Calculated properties

We ran r2SCAN+D3(BJ) on FeTeCl7 [P1] (at 2 GPa) and found that its mean atomic volume is 25.1 Å³ per atom. In the lab, FeTeCl7 (P1) at ambient pressure shows a volume of 29.35 Å³/atom (diffraction).

When MnPtCu2 [P4/mmm] (at 10 GPa) is calculated with PBEsol, the mean atomic volume is 12.3 Å³ per atom.

We ran r2SCAN+D3(BJ) on H2GaCl5 [P1] and found that its mean atomic volume is 22.8 Å³ per atom.

We ran rMS-RPBEl on infinite-layer SrCuO2 [P4/mmm] (+0.75% uniaxial strain along [001]) and found that its mean atomic volume is 13.8 Å³ per atom.

When Tl2RhF6 [Fm-3m] is calculated with PBEsol, the mean atomic volume is 16.8 Å³ per atom.

When ordered GaSe0.75S0.25 [Cm] (Cm order with 50% unlike pairs) is calculated with r2SCAN+D3(BJ), the mean atomic volume is 23.8 Å³ per atom.

When MoCl3 [Pm-3m] is calculated with LDA, the mean atomic volume is 25.7 Å³ per atom. In experiments on MoCl3 (C2/c), the volume is 22.32 Å³/atom (diffraction).

When Fe5CoNi6 [Cmmm] is calculated with PET-OMat-S (machine-learned potential), the mean atomic volume is 11.1 Å³ per atom.